formula, symmetry, system, method, remark, result, observed
Na2 P1 S4 Tl1, I-42m, -, DFT (PBEsol), doubtful, hole mass (harmonic mean over directions) 0.738 m_e, -
Au3TaTe4, P-42m, -, r2SCAN meta-GGA, -, volume 28.9 Å³ per atom, -
intermetallic Ni10HgAu, C2/m, -, HSE12s, "doubtful: the cells may be in different spin or electronic states, so their differences needn't come from the stated change", net moment 0.81 μB per atom, -
intermetallic Hf2Co7, C2/m, -, HSE06 hybrid DFT, doubtful: it relaxed to a cell whose proportions differ from the given one's by over 8%, net moment 1.25 μB per atom, -
intermetallic Ni3Pd2Al, C2/m, -, r2SCAN meta-GGA, -, volume 12.4 Å³ per atom, -
ordered Ge1.5Si1.5N4, R3, +1.5% (0001) biaxial strain, DFT (PBEsol), -, strain normal to the (0001) plane -0.706 %, -
Sc5IrIn4, P4/mmm, -0.5% biaxial strain in the (001) plane, WC, -, density of states within about 0.2 eV of the Fermi level 0.888 states/eV per atom, -
tin carbide (Sn2C3), Imm2, -, r2SCAN meta-GGA, -, density of states within about 0.2 eV of the Fermi level 0.219 states/eV per atom, -
lithium indium gallium selenide (Li2InGaSe4), I-42m, -, DFT-LDA, -, bulk modulus 28 GPa, -
Cd3 Pb1 Se1 Te3, Pmm2, "(001) biaxial strain, ε_∥ = +1%, ε_⊥ = 0", WC, -, mean electron mass 0.25 electron masses, -
intermetallic Pt2Sn3, P21/m, +1.5% (010) biaxial strain, CHGNet 0.3.0 (machine-learned potential), -, "energy relative to the unstrained cell 0.520 meV/atom; mean in-plane stress, positive in tension 0.279 GPa", -
intermetallic FeCo3Zn4, P4/mmm, -1.5% (001) biaxial strain, PBEsol+DMFT, -, largest lasting moment of a d shell in the paramagnet 2.022 μB; largest instantaneous moment of a d shell 2.400 μB, -
Ag2 Br2 Cd1 I2, P1, -, optB88-vdW, -, mean electron mass 0.24 electron masses, -
half-Heusler NiMnSb, F-43m, -, DFT (PBEsol), -, density of states within about 0.2 eV of the Fermi level 0.245 states/eV per atom; mean Fermi velocity 8.151 10⁵ m/s; spin polarisation near the Fermi level 93.94 %; largest spin moment on one atom 3.614 μB, "ordered moment = 3.79 μB (for Mn, at 15 K, by polarised neutron scattering)"
niobium(II) oxide, P-6m2, -, SCAN, -, volume 11.4 Å³ per atom, NbO (Pm-3m): volume = 12.44 Å³/atom (diffraction)
BaMgYTaO6, F-43m, -, rMS-RPBEl, -, hole mass (harmonic mean over directions) 1.218 m_e, -